Computed values

According to LDA, Ta2P3 [P-6m2] (on the lattice of Mo2P3) has a density of states within about 0.2 eV of the Fermi level of 0.611 states/eV per atom.
According to r²SCAN, NbVN2 [Imm2] (under uniaxial strain of +2.4% in the [001] direction, other dimensions fixed) has a density of states within about 0.2 eV of the Fermi level of 0.120 states/eV per atom, an energy relative to the unstrained cell of 10.10 meV/atom and a uniaxial stress, positive in tension of 13.54 GPa.
At the GGA-PBEsol level, MoZrCrRu [P4mm] shows a density of states within about 0.2 eV of the Fermi level of 0.505 states/eV per atom, a mean Fermi velocity of 3.257 10⁵ m/s, a shear modulus (Hill average) of 77.48 GPa, a Young's modulus (Hill average) of 208.2 GPa, an elastic constant C11 of 388.7 GPa and an elastic constant C12 of 134.3 GPa.
At the HSEsol level, YScSn [P4/nmm] shows a density of states within about 0.2 eV of the Fermi level of 0.490 states/eV per atom, a shear modulus (Hill average) of 49.95 GPa, a Young's modulus (Hill average) of 122.0 GPa, an elastic constant C11 of 118.8 GPa, an elastic constant C12 of 58.37 GPa and an elastic constant C13 of 33.08 GPa.
At the PBEsol+SOC level, CaRhPtO6 [P312] shows a density of states within about 0.2 eV of the Fermi level of 0.503 states/eV per atom, a largest spin moment on one atom of 0.908 μB and a largest orbital moment on one atom, in size of 0.082 μB.
According to GGA-PBEsol, Ru2PtNi [Cmmm] (+2.4% biaxial strain in (100), no Poisson relaxation) has a density of states within about 0.2 eV of the Fermi level of 1.601 states/eV per atom, a mean Fermi velocity of 3.320 10⁵ m/s, a Drude plasma energy (mean over directions) of 7.170 eV, a resistivity times mean free path, ρλ (mean over directions) of 4.303 10⁻¹⁶ Ω m², an energy relative to the unstrained cell of 30.10 meV/atom and a mean in-plane stress, positive in tension of 14.13 GPa.
According to LDA, VCr3 [Fm-3m] has a density of states within about 0.2 eV of the Fermi level of 0.548 states/eV per atom and a mean Fermi velocity of 5.251 10⁵ m/s.
At the HSE level, Sn3Te2Se [R32] shows a density of states within about 0.2 eV of the Fermi level of 0.287 states/eV per atom.
At the HSE level, TiSn [P63/mmc] (with the lattice vectors of TiGe) shows a density of states within about 0.2 eV of the Fermi level of 0.297 states/eV per atom and a mean Fermi velocity of 4.592 10⁵ m/s.
According to r2SCAN+D3(BJ)-ATM+SOC, MgYAu2Zn2 [P-3m1] has a density of states within about 0.2 eV of the Fermi level of 0.408 states/eV per atom.
At the WC level, Ni3Sn [Pm-3m] (on the lattice of Ni3Ga) shows a density of states within about 0.2 eV of the Fermi level of 0.578 states/eV per atom, a mean Fermi velocity of 1.753 10⁵ m/s and a largest spin moment on one atom of 0.000 μB.
According to HSE, V2TaNbC4 [P2/m] has a density of states within about 0.2 eV of the Fermi level of 0.301 states/eV per atom.
According to LDA, Ce2O2Te [P-3m1] has a density of states within about 0.2 eV of the Fermi level of 2.916 states/eV per atom, a spin polarisation near the Fermi level of 78.26 % and a largest spin moment on one atom of 0.746 μB.
According to GGA-PBEsol, TiNbCN [P4mm] has a density of states within about 0.2 eV of the Fermi level of 0.388 states/eV per atom, a shear modulus (Hill average) of 195.3 GPa, a Young's modulus (Hill average) of 482.8 GPa, an elastic constant C11 of 542.4 GPa, an elastic constant C12 of 244.3 GPa and an elastic constant C13 of 121.9 GPa. In the lab, TiNbCN (alloy, Fm-3m) shows a Young's modulus of 460 GPa (sound velocity).
According to HSE, HfMoN [P4/nmm] has a density of states within about 0.2 eV of the Fermi level of 0.273 states/eV per atom.
At the WC level, Ca3Zn2Ga [P4/mmm] shows a density of states within about 0.2 eV of the Fermi level of 0.509 states/eV per atom, a shear modulus (Hill average) of 27.60 GPa, a Young's modulus (Hill average) of 67.67 GPa, an elastic constant C11 of 56.87 GPa, an elastic constant C12 of 34.07 GPa and an elastic constant C13 of 30.38 GPa.
At the HSE level, L12 Ni3Ge (under biaxial strain of -3% in the (111) plane) (remark: doubtful: the average over energy may be far from the value at the Fermi level itself, and can even change the other way) shows a density of states within about 0.2 eV of the Fermi level of 0.332 states/eV per atom.
At the GGA-PBEsol level, NbRhZn [I4mm] shows a density of states within about 0.2 eV of the Fermi level of 0.680 states/eV per atom, a mean Fermi velocity of 2.934 10⁵ m/s, a Drude plasma energy (mean over directions) of 3.521 eV, a Drude plasma energy (in the basal plane) of 3.421 eV, a Drude plasma energy (along c) of 3.712 eV and a resistivity times mean free path, ρλ (mean over directions) of 14.23 10⁻¹⁶ Ω m².
At the LAK level, MoAl3Cu2 [P4/mmm] (remark: doubtful) shows a density of states within about 0.2 eV of the Fermi level of 0.532 states/eV per atom.
According to HISS+SOC, Au4AgIn [C2/m] has a density of states within about 0.2 eV of the Fermi level of 0.258 states/eV per atom.
At the rev-vdW-DF2 level, La2GeSi [Pmc21] shows a density of states within about 0.2 eV of the Fermi level of 0.877 states/eV per atom.
According to r²SCAN, CaMgAu2 [P4/mmm] ([100], [001] shear strain component = +2.4%) has a density of states within about 0.2 eV of the Fermi level of 0.381 states/eV per atom, a mean Fermi velocity of 8.649 10⁵ m/s, an energy relative to the unstrained cell of 0.936 meV/atom and a shear stress of 0.628 GPa.
At the LDA level, NbPtCu [P-6m2] shows a density of states within about 0.2 eV of the Fermi level of 0.676 states/eV per atom and a mean Fermi velocity of 4.996 10⁵ m/s.
At the HSE level, WCu3 [P63/mmc] shows a density of states within about 0.2 eV of the Fermi level of 0.457 states/eV per atom.